DFT results

1. α-calcium difluoride: r2SCAN average volume per atom 13.4 Å3/atom [measured: volume 13.50 Å³/atom (100 K, diffraction)]
2. Zr5VRu4 (P4/mmm): PBEsol (remark: not the ground state; doubtful) average volume per atom 17.0 Å3/atom
3. RbKSr2Bi2 (P4mm): HSE06 average volume per atom 47.4 Å3/atom
4. LaRuGe (P4/nmm): PBEsol average volume per atom 21.4 Å3/atom
5. InGaAl3Sb5 (R3m): HSE06 average volume per atom 30.4 Å3/atom
6. Cu2SeSiTe2 (No. 36): PBEsol average volume per atom 23.6 Å3/atom
7. BaFe3O9Sr2 (No. 164): PET-OMat-S (machine-learned potential) average volume per atom 12.3 Å3/atom
8. Ge2HfIrNi2 (No. 99): HSE06 average volume per atom 14.2 Å3/atom
9. hexagonal lanthanum(III) oxide (No. 164): r²SCAN+D4 average volume per atom 16.3 Å3/atom [measured: La2O3 (Ia-3): volume 18.62 Å³/atom (diffraction)]
10. C4CaY (No. 129): PET-OMAD-S (machine-learned potential) average volume per atom 14.2 Å3/atom
11. molybdenum (Mo): EAM (force field) average volume per atom 15.6 Å3/atom [measured: volume 15.59 Å³/atom (diffraction)]
12. ScCo4Sb2 (P42/mnm): PBEsol average volume per atom 14.8 Å3/atom
13. Co4CrGe4Mn3 (No. 12): r2SCAN average volume per atom 12.7 Å3/atom
14. hafnium tritelluride (HfTe3) (No. 11): BEEF-vdW average volume per atom 30.5 Å3/atom
15. Al2Ga3N6Sc (No. 3): PBEsol (remark: doubtful: it relaxed to a cell whose proportions differ from the given one's by over 8%) average volume per atom 11.5 Å3/atom
16. Cu3Ge2Sr (No. 12): PBEsol average volume per atom 17.2 Å3/atom